## RuTi (Pm-3m), cell parameters taken from RuAl
r2SCAN results
mean density of states in a window of roughly ±0.2 eV centred on E_F: 0.237 states/eV per atom
Fermi-surface average of v_F: 7.760 10⁵ m/s
Voigt–Reuss–Hill shear modulus: 147.4 GPa
Young's modulus (Voigt–Reuss–Hill average): 383.6 GPa
elastic stiffness c11: 589.0 GPa
elastic stiffness c12: 187.9 GPa

## fluorite-type lutetium dihydride (Fm-3m)
PBE results
mean density of states in a window of roughly ±0.2 eV centred on E_F: 0.193 states/eV per atom
Fermi-surface average of v_F: 7.218 10⁵ m/s

## ordered Sn0.25Si0.75 (R3m), cell parameters taken from GeSi3
LDA results
mean density of states in a window of roughly ±0.2 eV centred on E_F: 0.073 states/eV per atom

## CsCl-type RhIn (Pm-3m)
LDA results
mean density of states in a window of roughly ±0.2 eV centred on E_F: 0.559 states/eV per atom
Fermi-surface average of v_F: 4.077 10⁵ m/s

## TaRhCoAl (P4mm)
PBEsol results
mean density of states in a window of roughly ±0.2 eV centred on E_F: 0.634 states/eV per atom
Fermi-surface average of v_F: 4.256 10⁵ m/s
Voigt–Reuss–Hill shear modulus: 104.5 GPa
Young's modulus (Voigt–Reuss–Hill average): 271.6 GPa
elastic stiffness c11: 362.3 GPa
elastic stiffness c12: 140.4 GPa

## Ti2RuAl (P4/mmm)
PBE results
mean density of states in a window of roughly ±0.2 eV centred on E_F: 0.963 states/eV per atom
Fermi-surface average of v_F: 2.244 10⁵ m/s

## HfMoTi2N4 (I-4m2), cell parameters taken from HfZrTi2N4
PBEsol results
mean density of states in a window of roughly ±0.2 eV centred on E_F: 0.599 states/eV per atom

## face-centered tetragonal indium, pressure: 2 GPa
r2SCAN+rVV10 results
mean density of states in a window of roughly ±0.2 eV centred on E_F: 0.371 states/eV per atom
Fermi-surface average of v_F: 17.32 10⁵ m/s

## C54 titanium disilicide (Fddd), pressure: 4 GPa
PBEsol results
mean density of states in a window of roughly ±0.2 eV centred on E_F: 0.356 states/eV per atom
free-carrier plasma energy averaged over all directions: 5.221 eV
direction-averaged ρλ: 11.99 10⁻¹⁶ Ω m²
lab value: TiSi2 (Fddd) at ambient pressure: plasma energy = 4.2 eV (Drude fit to optical constants)

## rocksalt tantalum carbide (Fm-3m), pressure: 2 GPa
LDA (VWN) results
mean density of states in a window of roughly ±0.2 eV centred on E_F: 0.309 states/eV per atom
Fermi-surface average of v_F: 9.734 10⁵ m/s

## niccolite (nickel arsenide), under uniaxial strain of +1.5% in the [0001] direction
PBEsol results
mean density of states in a window of roughly ±0.2 eV centred on E_F: 0.532 states/eV per atom
Fermi-surface average of v_F: 5.965 10⁵ m/s
free-carrier plasma energy averaged over all directions: 6.590 eV
in-plane Drude plasma frequency: 6.545 eV
ħω_p,c: 6.678 eV
direction-averaged ρλ: 8.182 10⁻¹⁶ Ω m²

## famatinite Cu3SbS4, pressure: 12 GPa
PBEsol results
mean density of states in a window of roughly ±0.2 eV centred on E_F: 0.148 states/eV per atom